Crystal & Space group & Case & Theory & Computed E_gap [eV] & experimental value \\
\hline
RbBr & Pm-3m & -1% biaxial strain in the (001) plane & HSE06@PBE & 5.69 & unstrained RbBr (NaCl structure, Fm-3m): band gap = 7.2 eV \\
intermetallic CoPdFe & P-3m1, No. 164 & - & r2SCAN & 0.00 & - \\
Mo6C5 (molybdenum carbide) & C2/m, No. 12 & +1.6% biaxial strain in the (001) plane & PW91 & 0.00 & - \\
InSbS3 & R3m & on the lattice of InSbSe3 & LDA & 0.70 & - \\
diamond-cubic Ge & Fd-3m & - & LAK & 0.18 & - \\
TlGeI3 & R3m, No. 160 & on the lattice of CsGeI3 & GW (G0W0 from PBE) & 1.31 & - \\
MgFeO3 (magnesium iron oxide) & R-3, No. 148 & +1.5% biaxial strain in the (0001) plane & r2SCAN+rVV10 & 0.00 & - \\
tetragonal germania & - & +3% biaxial strain in the (001) plane & PBE & 1.06 & unstrained GeO2 (rutile, P42/mnm): band gap = 4.6 eV \\
bismuth(III) sulfide & R-3, No. 148 & - & B3LYP & 1.82 & Bi2S3 (orthorhombic, Pnma): band gap = 1.3 eV \\
InGaS3 (indium gallium sulfide) & Cm, No. 8 & +0.75% biaxial strain in the (010) plane & HSE06@PBE & 1.84 & unstrained InGaS3 (P61): band gap = 2.73 eV (imaging spectroscopic ellipsometry) \\
KNbO3 & P4mm & -0.75% uniaxial strain along [110] & HSE06 & 2.92 & - \\
MgZnO2 (magnesium zinc oxide) & P3m1, No. 156 & at 4 GPa & GW (G0W0 from PBE) & 3.57 & MgZnO2 (alloy, P63mc): band gap = 4.5 eV (film) \\
NaTlO (sodium thallium oxide) & P6_3mc, No. 186 & +0.5% biaxial strain in the (0001) plane & PBEsol & 0.86 & - \\
potassium fluoride & Fm-3m, No. 225 & +1.5% uniaxial strain along [111], other dimensions held & GW (G0W0 from LDA) & 10.09 & unstrained KF (rocksalt, Fm-3m): band gap = 10.7 eV \\
HgZnAsBr & R3m, No. 160 & - & SCAN & 0.00 & - \\
YSi2NbO8 & I-4, No. 82 & - & r2SCAN & 3.17 & - \\
Li2NbTaO6 (lithium niobium tantalum oxide) & R-3, No. 148 & - & GLLB-SC & 5.19 & - \\
SnSi2C3 & P3m1, No. 156 & -3% biaxial strain in the (0001) plane, other dimensions held & PBEsol0 & 1.38 & - \\
cubic Ba2BiTaO6 & Fm-3m & - & HSE06@PBE & 3.78 & Ba2BiTaO6 (R-3): band gap = 3.2 eV (film, 40 nm, optical absorption) \\
InAl2As2Sb & Imm2, No. 44 & on the lattice of GaAl2As2Sb & HSE06@PBE & 1.21 & - \\
PTO & Pm-3m, No. 221 & on the lattice of PbHfO3 & GW (G0W0 from PBE) & 2.77 & - \\
copper zinc silicon selenide & P-3m1, No. 164 & - & LDA & 0.00 & Cu2ZnSiSe4 (wurtz-stannite, Pmn21): band gap = 2.2 eV (indirect, E parallel to c, extrapolated to 0 K) \\
Hg3Zn2Se2Te3 & R3m, No. 160 & -2.4% uniaxial strain along [11-20] & PBE & 0.00 & - \\
thortveitite-type magnesium pyroarsenate & - & +1% uniaxial strain along [100] & HSE06@PBE & 4.92 & - \\